DFT results

Ir3P3I5Cl in P31m | rVV10 | bulk modulus: 44 GPa
β-Al2TiO5 in Cmcm, +1% uniaxial strain along [001] | r2SCAN meta-GGA | lattice constant a: 3.577 Å | lattice constant b: 9.340 Å | lattice constant c: 9.767 Å | density: 3.701 g/cm³ | mean distance to the nearest neighbour: 1.847 Å | shortest distance from Ti to its first shell of neighbours: 1.834 Å [observed: Al2TiO5 (pseudobrookite, Cmcm): a = 3.6 Å (Cmcm setting, single-crystal X-ray diffraction, on the paper's own axes); unstrained Al2TiO5 (orthorhombic, Cmcm): density = 3.67 g/cm³ (298 K)]
KNaAu2Se2 in Amm2 | r2SCAN+D3(BJ) | lowest optical phonon at the zone centre (negative if imaginary): 24.97 cm⁻¹ | mean electronic relative permittivity: 5.321 | long-wavelength refractive index (mean over directions): 2.307
In2Ga2PSb3 in R3m | MACE-MPA-0 (machine-learned potential) | elastic constant C44: 17.97 GPa | Poisson's ratio (Hill average): 0.312 | Vickers hardness (empirical estimate): 3.145 GPa | longitudinal speed of sound in a polycrystal: 3.820 km/s | transverse speed of sound in a polycrystal: 1.998 km/s | elastic Debye temperature: 213.1 K
NbVB8 in C2/m, pressurized to 12 GPa | PBEsol+DMFT | largest lasting moment of a d shell in the paramagnet: 0.211 μB | largest instantaneous moment of a d shell: 1.765 μB | mass enhancement of the quasiparticles: 1.141
Ba2H3Cl in P-3m1 | DFT (PBEsol) (remark: without LO-TO splitting) | highest zone-center phonon: 922 cm-1
YCu2Al3 in P6/mmm | DFT (PBEsol) | elastic constant C33: 218.2 GPa | elastic constant C44: 84.28 GPa | Poisson's ratio (Hill average): 0.218 | longitudinal speed of sound in a polycrystal: 6.382 km/s | transverse speed of sound in a polycrystal: 3.830 km/s | elastic Debye temperature: 498.4 K
Eu2GaAl in R3m | HSE06+D3(BJ) | formation energy: -0.34 eV/atom